With r²SCAN, we obtain for tetragonal EuGe2 [I4/mmm, no. 139] an atomic volume of 26.1 Å³ per atom.
Calculations on Cu5InP [P4/mmm] with r²SCAN+rVV10 yield a density of states N(E) averaged over approximately E_F ± 0.2 eV of 0.263 states/eV per atom.
Calculations on rhombohedral RbOsF6 [R-3m, no. 166] (on the lattice of CsOsF6) with r²SCAN yield a magnetic moment per atom of 0.38 μB/atom.
With GW (G0W0 from HSE06), we obtain for CuAu-ordered CuAlSe2 [P-4m2] (+1.6% uniaxial strain along [110]) a computed direct gap E_g,dir of 2.310 eV. In the lab, unstrained CuAlSe2 (I-42d) shows a band gap of 2.6 eV.
Calculations on monoclinic Mn2F3I [Cm, no. 8] with r²SCAN+rVV10 (remark: not the ground state) yield a highest spin moment of any atom of 4.215 Bohr magnetons.
Calculations on orthorhombic ordered Fe2Sb0.5As0.5 [Imma, no. 74] with HSE yield a magnetic moment per atom of 2.03 μB/atom.
Calculations on monoclinic RaS2 [C2/c, no. 15] (+1.6% biaxial strain in the (001) plane) with GGA-PBEsol yield a softest optical mode frequency at q = 0 (negative if unstable) of 51.78 1/cm.
With r²SCAN, we obtain for Ba2SrTl2AsP3 [Cm] a D_calc of 5.911 g/cm³, an average nearest-neighbor distance of 2.806 Å, a cell length a of 16.79 Å, a lattice parameter b of 4.525 Å, a c lattice constant of 7.240 Å and a ∠(a, c) of the conventional cell of 106.5 degrees.
With r²SCAN+D3(BJ), we obtain for trigonal Se [P3121, no. 152] a softest optical mode frequency at q = 0 (negative if unstable) of 107.1 1/cm, an average κ_L at 300 K of 2.092 W m⁻¹ K⁻¹, a κ_L (⊥ c, 300 K) of 0.809 W m⁻¹ K⁻¹, a c-axis component of the lattice thermal conductivity tensor at 300 K of 4.657 W m⁻¹ K⁻¹ and an isotopically pure lattice thermal conductivity κ_pure at 300 K, averaged over x, y and z of 2.131 W m⁻¹ K⁻¹. Measurements on it find a thermal conductivity of 2.04 W/(m K) (300 K), a thermal conductivity of 1.31 W/(m K) (gray (trigonal), in the basal plane, 298 K) and a thermal conductivity of 4.52 W/(m K) (A8, along c).
With Stillinger-Weber (force field), we obtain for monoclinic ordered Cd0.25Zn0.75Se0.5Te0.5 [Cm, no. 8] (+1.2% biaxial strain in the (001) plane) an atomic volume of 27.1 Å³ per atom.
With EAM (force field), we obtain for PtCu2 [P-3m1] (remark: without LO-TO splitting) a maximum zone-center phonon frequency (no LO-TO splitting) of 245 1/cm.
Calculations on BaZnSn [P63/mmc] with r²SCAN+SOC yield a density of states N(E) averaged over approximately E_F ± 0.2 eV of 0.196 states/eV per atom.
With PBEsol+SOC, we obtain for tetragonal CaPdSn [P4/nmm, no. 129] (on the lattice of CaNiSn) a density of states N(E) averaged over approximately E_F ± 0.2 eV of 0.610 states/eV per atom.
With GGA-PBEsol, we obtain for monoclinic ordered Sn0.75Ge0.25Se [Cm, no. 8] (at 1 GPa) a largest Se–ligand distance in the first coordination shell of 3.034 Å and a dilatation ΔV/V of -5.063 %.
Calculations on orthorhombic BaCaBeSb2 [Cmc21, no. 36] (-1.6% biaxial strain in the (100) plane) with GGA-PBEsol (remark: without LO-TO splitting) yield a maximum zone-center phonon frequency (no LO-TO splitting) of 376 1/cm.
Calculations on orthorhombic ordered Ga0.625Al0.375Sb0.5As0.5 [Amm2, no. 38] with r²SCAN yield a computed VBM–CBM gap of 0.61 eV.
With LMBJ, we obtain for cubic BaSrAuSb [F-43m, no. 216] a hole conductivity effective mass (directional harmonic mean) of 0.273 m_e.
With GGA-PBEsol, we obtain for hexagonal AlSb [P63/mmc, no. 194] a density of states N(E) averaged over approximately E_F ± 0.2 eV of 0.377 states/eV per atom and an avg. Fermi velocity v_F of 7.823 10⁵ m/s.
Calculations on orthorhombic FeGa [Cmcm, no. 63] with r²SCAN (remark: not the ground state) yield an atomic volume of 13.2 Å³ per atom. In the lab, FeGa (R-3m) shows a volume of 13.33 Å³/atom (diffraction).
Calculations on marcasite FeS2 [Pnnm] (at 4 GPa) with HSE yield a computed direct gap E_g,dir of 2.778 eV.
Calculations on Li2UO4 [I4/mmm] with r²SCAN-L yield a computed direct gap E_g,dir of 2.225 eV.
With GGA-PBEsol, we obtain for orthorhombic CaMgS2 [Cmcm, no. 63] a relative energy E_rel (reference: R-3m structure) of 76.87 meV atom⁻¹.
With PET-OMat-S (machine-learned potential), we obtain for rhombohedral ordered Mg0.4Hg0.6S0.2Te0.8 [R3m, no. 160] a G_VRH of 9.75 GPa, a Hill-averaged Young's modulus of 26.79 GPa, a C11 of 54.51 GPa, a C12 of 26.88 GPa, a C13 of 23.52 GPa and a C33 of 60.08 GPa.
Calculations on rhombohedral Ca3Sb2S4Te2 [R-3m, no. 166] with LDA yield an effective mass of electrons of 0.19 m_e.